Calculated properties

| formula | symmetry | experiment | functional | result |
|---|---|---|---|---|
| CrO2F2 | P21/c | - | hybrid DFT (HSE06) | calculated minimum vertical gap between the valence and conduction bands 4.21 eV |
| Y3CuGeS7 | No. 173 | band gap 2.12 eV (hexagonal, approximate value), density 4.314 g/cm³ (hexagonal, calculated from X-ray cell) | r2SCANh | calculated minimum vertical gap between the valence and conduction bands 2.81 eV; ρ_calc 4.25 g/cm³; decomposition energy ΔEd (compound minus competing phases) -19 meV/atom |
| BaHgSe2 | No. 140 | BaHgSe2 (Pmc21): band gap 1.56 eV (optical diffuse reflectance spectroscopy) | hybrid DFT (HSE06) | calculated minimum vertical gap between the valence and conduction bands 2.42 eV |
| Tl2Cd3Se4 | No. 26 | - | hybrid DFT (HSE06) | calculated minimum vertical gap between the valence and conduction bands 1.52 eV |